Computed values

Crystal & Space group & System & experimental value & Method & Remark & Result \\
\hline
spinel Y2ZnSe4 & - & - & - & DFT-PBEsol & - & lattice parameter a 11.35 Å; density 5.074 g/cc; average distance from each atom to its closest neighbor 2.578 Å \\
Ag3In & P-3m1 & +1.2% biaxial strain in the (0001) plane & - & DFT (LDA) & - & lowest zone-centre optic mode frequency (negative when imaginary) 54.78 cm-1 \\
CuI2 & P4/mmm & - & - & GFN1-xTB (tight binding) & - & DOS within ~0.2 eV of EF 0.469 states/eV per atom; mean carrier speed at the Fermi energy 6.790 10⁵ m/s; c11 135.4 GPa; c12 45.87 GPa; c13 1.06 GPa; c33 18.80 GPa \\
ScP & Fm-3m & same cell size and shape as PrP & - & WC & - & DOS within ~0.2 eV of EF 0.119 states/eV per atom \\
Ni2InSb & Pmma & - & - & DFT (LDA) & - & theoretical bandgap 0.0 eV \\
hexagonal-diamond Ge & - & +1% uniaxial strain parallel to [11-20] & unstrained Ge (4-layer polytype, P63/mmc): highest zone-centre phonon = 299 cm⁻¹ (powder, Raman) & DFT-PBEsol & without LO-TO splitting & highest-frequency Γ mode without LO–TO splitting 287 cm-1 \\
NbReMo2S8 & P-6m2 & - & - & rVV10 & without LO-TO splitting & highest-frequency Γ mode without LO–TO splitting 431 cm-1 \\
Co2Pt2SnSb & R3m & - & - & DFT-PBEsol & - & volume per atom 18 Å^3/atom \\
LiYZr2O6 & Amm2 & - & - & SevenNet-0 (machine-learned potential) & without LO-TO splitting & highest-frequency Γ mode without LO–TO splitting 768 cm-1 \\
1T-NbTe2 & P-3m1 & - & - & optB86b-vdW & - & DOS within ~0.2 eV of EF 0.675 states/eV per atom; mean carrier speed at the Fermi energy 4.364 10⁵ m/s \\
ordered Hf0.75Zr0.25O2 & I-42m & +2.4% biaxial strain parallel to (100), zero out-of-plane strain & - & DFT-PBE & - & average in-plane stress (tensile positive) 6.886 GPa \\
NbMoS3Se & P3m1 & - & - & DFT-PBE & - & DOS within ~0.2 eV of EF 0.451 states/eV per atom \\
ZrSn2S6 & - & two-dimensional structure, in-plane εxx = εyy = -1% & - & DFT-PBE & - & electron affinity 5.7 eV \\
YSc2AlN4 & I4/mmm & -3.6% uniaxial strain along [001] & - & PET-MAD-S 1.6 (machine-learned potential) & - & strain energy per atom 21.49 meV per atom; longitudinal stress in uniaxial tension (+) or compression (−) -17.33 GPa \\
RuCo2NiSi8 & Cm & at 8 GPa & - & PET-OMAD-S (machine-learned potential) & - & volume per atom 13 Å^3/atom \\
ZrTe2 & P-3m1 & - & formation enthalpy = -294.1 kJ/mol (powder, 298.15 K, fluorine combustion calorimetry) & r²SCAN+rVV10 & - & ΔHf -1.1 eV per atom \\
cubic LaCoO3 & - & at p = 7.5 GPa & LaCoO3 (Pm-3m) at ambient pressure: a = 3.82 Å (diffraction); LaCoO3 (R-3c) at ambient pressure: density = 7280 kg/m³ (298 K, theoretical density from lattice constants) & DFT-r2SCAN & - & lattice parameter a 3.769 Å; density 7.622 g/cc; average distance from each atom to its closest neighbor 2.041 Å; distance from cobalt to the closest atom in its first coordination shell 1.885 Å; longest Co bond length in the first coordination shell 1.885 Å; volumetric change -3.371 % \\
KLuTi2O6 & Amm2 & - & - & DFT-PBEsol & - & electron effective mass 1.82 m_e \\
TaNbCo6 & P-6m2 & -1.5% uniaxial strain along [11-20] & - & rSCAN & - & DOS within ~0.2 eV of EF 0.853 states/eV per atom \\
ordered Ge0.5Si0.5N & R3m & - & - & rSCAN & - & electron effective mass 0.48 m_e \\
CdMnTe2 & P-3m1 & -3% uniaxial strain parallel to [0001] & - & DFT (LDA) & - & mean ε_trans 1.226 % \\
In3GaSe4 & I-42m & - & - & TPSS & - & volume per atom 27 Å^3/atom \\
spinel Y2CdS4 & Fd-3m & - & - & DFT-PBEsol & - & volume per atom 25 Å^3/atom \\
AlNbO4 & P-4m2 & - & - & DFT-r2SCAN & - & volume per atom 10 Å^3/atom \\
TiMoN2 & P-3m1 & - & - & PET-OMat-S (machine-learned potential) & - & incompressibility 299 GPa \\
VSnSe4 & P2/m & -3% uniaxial strain parallel to [010] & - & rVV10 & - & longest V bond length in the first coordination shell 2.540 Å; mean ε_trans 1.065 % \\
GeBi4Te7 & P-3m1 & - & a = 4.36, c = 23.92 Å (powder XRD), density = 7.61 g/cm³ (hexagonal) & rev-vdW-DF2 & - & lattice parameter a 4.395 Å; c lattice constant 24.09 Å; density 7.426 g/cc; average distance from each atom to its closest neighbor 3.083 Å; distance from germanium to the closest atom in its first coordination shell 3.027 Å; longest Ge bond length in the first coordination shell 3.027 Å \\
AgCrSeTe & R3m & -1.5% biaxial strain parallel to (0001) & - & DFT-PBE & - & maximum spin magnetic moment on a single atom 2.746 μ_B \\
KNiSi2O6 & C2/c & - & - & PBE+U & - & volume per atom 12 Å^3/atom \\
ordered Sn0.5Si0.5S2 & C2 & - & - & DFT-PBEsol & - & average first-shell bond length around the S site 2.194 Å \\
wurtzite CdTe & P63mc & - & density = 5.9 g/cm³ (wurtzite, 300 K), a = 4.57, c = 7.47 Å (hexagonal) & DFT-PBEsol & - & density 5.821 g/cc; average distance from each atom to its closest neighbor 2.811 Å; lattice parameter a 4.585 Å; c lattice constant 7.522 Å; mean Cd-site bond distance (CN = 4) 2.812 Å \\
2H delafossite AgAlO2 & - & +1% biaxial strain parallel to (0001) & unstrained AgAlO2 (3-layer polytype, R-3m): highest zone-centre phonon = 711 cm⁻¹ (powder, Raman) & DFT-PBEsol & without LO-TO splitting & highest-frequency Γ mode without LO–TO splitting 769 cm-1 \\